DFT results

PBE gives a substitutional Hf impurity at the Nb site in Li2TaNbO6 (R3, rhombohedral) (substituted fraction x = 1/4) a calculated widest gap near the Fermi level of 3.965 eV and a calculated gap between filled and empty levels of 0.000 eV. HSE06@PBE predicts that Mg3S2Te (P3m1, trigonal) has a calculated widest gap near the Fermi level of 2.110 eV and a calculated gap between filled and empty levels of 2.110 eV. PBE gives Ga3Al2As5 (Cm) a calculated widest gap near the Fermi level of 0.758 eV and a calculated gap between filled and empty levels of 0.758 eV. When Al0.40Ga0.60As (alloy, F-43m) is measured, the band gap is 1.92 eV (film, 296 K, band-edge photoluminescence peak energy, composition by AES). PBEsol+D3 predicts that a substitutional Be impurity at the Al site (next to 3 As and 1 Sb) in Al3As2Sb (Cm, monoclinic) (substituted fraction x = 1/15) has a calculated widest gap near the Fermi level of 0.913 eV and a calculated gap between filled and empty levels of 0.000 eV. LDA predicts that a neutral Al vacancy in GaAlO3 (R-3, rhombohedral) (40 atoms per supercell) has a calculated widest gap near the Fermi level of 3.700 eV and a calculated gap between filled and empty levels of 0.000 eV. Measurements on GaAlO3 (alloy, R-3c) find a band gap of 6.45 eV (film, XPS energy-loss onset). r2SCAN predicts that Zn2SnGeN4 (Pc, monoclinic) has a calculated widest gap near the Fermi level of 1.054 eV and a calculated gap between filled and empty levels of 1.054 eV. TASK gives a neutral O vacancy (3-fold site) in HfGeSi2O8 (C2, monoclinic) (24 atoms per supercell) a calculated widest gap near the Fermi level of 4.131 eV and a calculated gap between filled and empty levels of 4.131 eV. HSE06+D3(BJ) predicts that a neutral Al vacancy (site 1 of 4) in Al4As3Sb (P3m1) (32-atom cell) (remark: doubtful: the moment doesn't fit the electron count, so bands are partly filled on this k-mesh) has a calculated widest gap near the Fermi level of 0.948 eV, a calculated gap between filled and empty levels of 0.000 eV, a net spin moment of the cell of 2.002 μB and a largest spin moment on one atom of 0.286 μB. PBEsol gives SnGe3Si2N8 (Imm2, orthorhombic) a calculated widest gap near the Fermi level of 2.194 eV and a calculated gap between filled and empty levels of 2.194 eV. PBE predicts that a substitutional W impurity at the Ta site in ScTaO4 (I41md, tetragonal) (substituted fraction x = 1/6) has a calculated widest gap near the Fermi level of 2.662 eV and a calculated gap between filled and empty levels of 0.000 eV. PBE0 gives a substitutional Mn impurity at the Zn site in Cd2ZnTe3 (I-4m2, tetragonal) (substituted fraction x = 1/5) a calculated widest gap near the Fermi level of 2.505 eV, a calculated gap between filled and empty levels of 2.505 eV and a largest spin moment on one atom of 4.427 μB. r2SCAN gives a neutral Ti vacancy (site 1 of 2) in SrTiO3 (P63/mmc, hexagonal) (30 atoms per supercell) a calculated widest gap near the Fermi level of 2.654 eV and a calculated gap between filled and empty levels of 0.000 eV. Experimentally, undoped SrTiO3 (Pm-3m) has a band gap of 3.1 eV (powder, diffuse reflectance). PBEsol predicts that a neutral S vacancy (site 2 of 4) in MgS (P63mc, hexagonal) (48 atoms per supercell) has a calculated widest gap near the Fermi level of 1.981 eV and a calculated gap between filled and empty levels of 1.981 eV. revPBE predicts that a substitutional Br impurity at the S site in WMoSSe3 (P3m1, trigonal) (substituted fraction x = 1/4) has a calculated widest gap near the Fermi level of 0.717 eV and a calculated gap between filled and empty levels of 0.000 eV. rev-vdW-DF2 predicts that a neutral O vacancy (site 8 of 8) in SiO2 (P1) (24-atom cell) has a calculated widest gap near the Fermi level of 4.593 eV and a calculated gap between filled and empty levels of 4.593 eV. Measurements on undoped SiO2 (phase not stated) find a band gap of 9.0 eV (300 K). PBE gives a neutral Hf vacancy (next to 2 S and 4 Se) in HfSSe (P2/m, monoclinic) (24 atoms per supercell) (remark: doubtful: the moment doesn't fit the electron count, so bands are partly filled on this k-mesh) a calculated widest gap near the Fermi level of 0.720 eV and a calculated gap between filled and empty levels of 0.000 eV. PBEsol gives Ga substituting for Si (site 4 of 6) in SnSi6C7 (R3m) (5.56% Ga) a calculated widest gap near the Fermi level of 0.973 eV and a calculated gap between filled and empty levels of 0.000 eV. PBE0@PBE predicts that neutral Pt on the Zr site in Zr3PtS8 (R-3m, rhombohedral) (24 atoms per supercell) has a calculated widest gap near the Fermi level of 1.916 eV and a calculated gap between filled and empty levels of 1.916 eV. RPBE predicts that a substitutional Ir impurity at the Fe site in pyrite FeS2 (substituted fraction x = 1/8) has a calculated widest gap near the Fermi level of 0.213 eV and a calculated gap between filled and empty levels of 0.000 eV. HSEsol gives Hf2ZrTiO8 (P-42m, tetragonal) a calculated widest gap near the Fermi level of 5.135 eV and a calculated gap between filled and empty levels of 5.135 eV. LAK predicts that a neutral Zn vacancy (4-fold site) in Ni3Zn2O8 (P63mc, hexagonal) (26 atoms per supercell) has a calculated widest gap near the Fermi level of 0.305 eV and a calculated gap between filled and empty levels of 0.039 eV. HSE06@PBE predicts that GaAl2F9 (Cmmm, orthorhombic) has a calculated widest gap near the Fermi level of 8.515 eV and a calculated gap between filled and empty levels of 8.515 eV. PBEsol+D3(BJ) gives a neutral O vacancy in rutile GeO2 (P42/mnm) (48-atom cell) a calculated widest gap near the Fermi level of 1.574 eV and a calculated gap between filled and empty levels of 1.574 eV. Experimentally, undoped GeO2 (rutile, P42/mnm) has an optical gap of 5.35 eV (direct-allowed transition). r2SCAN gives huntite-type YFe3B4O12 (R32, rhombohedral) (remark: not the ground state) a calculated widest gap near the Fermi level of 1.494 eV and a calculated gap between filled and empty levels of 1.494 eV.